With DFT-PBE, we obtain for CaMnSe<sub>3</sub> (space group I4/m) (+0.75% biaxial strain in the (110) plane) (remark: not the ground state; doubtful: the cell's symmetry or starting geometry may have kept it from a lower structure) an average DOS within approximately ±0.2 eV of the Fermi level of 0.330 states/eV per atom, a largest single-site spin moment (m<sub>max</sub>) of 2.996 μB and an E<sub>strain</sub> of 0.752 meV per atom.

With DFT-PBE, we obtain for KLaRu<sub>2</sub>O<sub>6</sub> (space group P4/mmm) (+2.4% uniaxial strain along [001]) an average DOS within approximately ±0.2 eV of the Fermi level of 0.618 states/eV per atom, a DOS spin polarization near E<sub>F</sub> of 17.26 %, a largest single-site spin moment (m<sub>max</sub>) of 0.863 μB, an E<sub>strain</sub> of 1.688 meV per atom and a longitudinal stress in uniaxial tension (+) or compression (−) of 1.795 GPa.

With PBE+D3(BJ), we obtain for Ga5Te3S2 (space group I4/mmm) (at 2 GPa) a theoretical band gap E<sub>g</sub> of 0.00 eV.

Calculations on RuSnSr<sub>2</sub>O<sub>6</sub> (space group I4/m, #87) with LAK yield a theoretical band gap E<sub>g</sub> of 0.48 eV.

Calculations on monoclinic WHf2ReS5Se3 (space group Pm) with r²SCAN+D3(BJ) yield an average DOS within approximately ±0.4 eV of the Fermi level of 0.345 states/eV per atom.

With rSCAN, we obtain for orthorhombic perovskite RbNbO<sub>3</sub> a theoretical band gap E<sub>g</sub> of 2.77 eV.

With DFT-PBEsol, we obtain for cubic double perovskite Ba<sub>2</sub>YNbO<sub>6</sub> (+1% biaxial strain in the (111) plane) (remark: without LO-TO splitting) a highest phonon wavenumber at q = 0 (without LO–TO splitting) of 792 cm-1. In the lab, unstrained Ba2YNbO6 (Fm-3m) shows a highest zone-centre phonon of 806 cm⁻¹ (powder, Raman).

Calculations on NiSi (space group F-43m) with DFT (LDA) (remark: doubtful: it includes the strain energy of another functional's geometry) yield an E<sub>f</sub> of 0.30 eV/atom. In experiments on NiSi (Pnma), the formation enthalpy is -86.3 kJ/mol.

With DFT (LDA), we obtain for InGa<sub>2</sub>AlO<sub>6</sub> (space group R3) (-1.5% biaxial strain in the (0001) plane) (remark: doubtful) a hole effective mass (harmonic mean over directions) of 2.334 m₀.

With PBE+D3(BJ), we obtain for WMoSe<sub>2</sub>Te<sub>2</sub> (space group P-6m2) a bulk modulus K of 54 GPa.

With DFT-PBEsol, we obtain for a 2D slab of Sr<sub>2</sub>CoO<sub>2</sub>I<sub>2</sub> an E<sub>vac</sub> − E<sub>F</sub> of 4.71 eV.

Calculations on GeSi<sub>2</sub>O<sub>6</sub> (space group C2) with DFT-PBEsol yield a theoretical band gap E<sub>g</sub> of 4.51 eV.

With PET-OMAD-S+D3(BJ) (machine-learned potential), we obtain for PbHgSeTe (space group P63mc) a cell volume per atom of 32.2 Å3/atom.

Calculations on cubic SrF<sub>2</sub> (at 6 GPa) with DFT-HSE06 yield a theoretical smallest direct gap of 9.370 eV.

Calculations on RuCo3 (space group C2/m) with DFT-PBEsol yield a magnetization M of 1.16 μB/atom.

With DFT-HSE06, we obtain for a 2D slab of SnGeO<sub>4</sub> (+1.6% uniaxial strain along a shortest lattice vector) a valence band maximum below the vacuum level of 9.64 eV.

With DFT-HSE06, we obtain for Cu2O (space group Pn-3m) a theoretical band gap E<sub>g</sub> of 1.78 eV. In experiments on it, the band gap is 2.17 eV (cuprite).

With PET-OMat-S (machine-learned potential), we obtain for Pb<sub>3</sub>Si<sub>3</sub>C<sub>4</sub>Ge<sub>2</sub> (space group P3m1) (remark: doubtful: it includes the strain energy of another functional's geometry) an E<sub>f</sub> of 0.73 eV/atom.

With DFT-PBE, we obtain for NbVW2 (space group P2/m) (+1.2% uniaxial strain along [010]) a cell volume per atom of 16.0 Å3/atom.

With DFT-PBEsol, we obtain for PtIrNi2Si4 (space group Pm) (remark: doubtful: it includes the strain energy of another functional's geometry) an E<sub>f</sub> of -0.66 eV/atom.

With LAK, we obtain for Zn<sub>5</sub>STe<sub>4</sub> (space group R3m) an average electron effective mass of 0.20 m₀.

With DFT-PBEsol, we obtain for Pt<sub>6</sub>AgIn (space group P4/mmm) an average DOS within approximately ±0.2 eV of the Fermi level of 0.880 states/eV per atom.

With PBE+D3(BJ), we obtain for Cu<sub>2</sub>TiP<sub>2</sub>Cl<sub>2</sub> (space group Fmm2) a theoretical smallest direct gap of 0.581 eV.

Calculations on InGaAlN<sub>3</sub> (space group Cc) with PET-OMAD-S (machine-learned potential) (remark: without LO-TO splitting) yield a highest phonon wavenumber at q = 0 (without LO–TO splitting) of 687 cm-1.